{"compound": "RhIrGa2 intermetallic", "space_group": "#225", "method": "DFT-PBEsol", "atomic volume [Å^3/atom]": 14}
{"compound": "michenerite (PdBiTe)", "method": "r2SCAN+rVV10", "atomic volume [Å^3/atom]": 25}
{"compound": "RbInH2 (rubidium indium hydride)", "space_group": "#63", "method": "DFT-r2SCAN", "atomic volume [Å^3/atom]": 24}
{"compound": "SrPd2Tl2 intermetallic", "space_group": "#139", "method": "DFT-r2SCAN", "atomic volume [Å^3/atom]": 25}
{"compound": "CeCsIO6", "space_group": "#149", "method": "r2SCAN+rVV10", "atomic volume [Å^3/atom]": 20}
{"compound": "WMn2P12 (tungsten manganese phosphide)", "space_group": "#15", "method": "DFT-r2SCAN", "atomic volume [Å^3/atom]": 14}
{"compound": "Ba2Si2HF", "space_group": "#160", "method": "DFT-r2SCAN", "atomic volume [Å^3/atom]": 23}
{"compound": "LiMgB", "space_group": "Pnma", "method": "DFT-r2SCAN", "atomic volume [Å^3/atom]": 15}
{"compound": "Tl2Sn2Te3 (thallium tin telluride)", "space_group": "#12", "method": "r2SCAN+rVV10", "atomic volume [Å^3/atom]": 34}
{"compound": "W3ReB4 (tungsten rhenium boride)", "space_group": "#44", "method": "DFT-r2SCAN", "atomic volume [Å^3/atom]": 10}
{"compound": "LiCaF3 (lithium calcium fluoride)", "space_group": "#221", "method": "DFT-PBEsol", "atomic volume [Å^3/atom]": 10}
{"compound": "Cs2ZrI6 (cesium zirconium iodide)", "space_group": "#225", "method": "r2SCAN+rVV10", "atomic volume [Å^3/atom]": 43}
{"compound": "VRbB2O6", "space_group": "#9", "method": "DFT-r2SCAN", "atomic volume [Å^3/atom]": 13}
{"compound": "CdI2-type titanium ditelluride", "method": "r2SCAN+D4", "atomic volume [Å^3/atom]": 28, "experimental value": "volume = 26.76 Å³/atom (diffraction)"}
{"compound": "RbLiGe2I6", "space_group": "R3", "method": "DFT-r2SCAN", "atomic volume [Å^3/atom]": 41}
{"compound": "Ba2ZnBr6 (barium zinc bromide)", "space_group": "#148", "method": "DFT-r2SCAN", "atomic volume [Å^3/atom]": 31}
{"compound": "LiCs2PO4", "space_group": "#36", "method": "r2SCAN+rVV10", "atomic volume [Å^3/atom]": 17}
{"compound": "MgGe2O4", "space_group": "P2/m", "method": "DFT-r2SCAN", "atomic volume [Å^3/atom]": 13}
{"compound": "ZrTi3C4", "space_group": "Pm-3m", "method": "DFT-r2SCAN", "atomic volume [Å^3/atom]": 11}
{"compound": "TiCuAl intermetallic", "space_group": "#74", "method": "DFT-r2SCAN", "atomic volume [Å^3/atom]": 14}
{"compound": "Cu2ZnI6 (copper zinc iodide)", "space_group": "#3", "method": "r2SCAN+rVV10", "atomic volume [Å^3/atom]": 39}
{"compound": "Li3PO2S2", "space_group": "Pbca", "method": "r2SCAN+rVV10", "atomic volume [Å^3/atom]": 14}
{"compound": "Zr2PCl2", "space_group": "#194", "method": "r2SCAN+rVV10", "atomic volume [Å^3/atom]": 21}
{"compound": "AcAgO2", "space_group": "P63/mmc", "method": "DFT-r2SCAN", "atomic volume [Å^3/atom]": 21}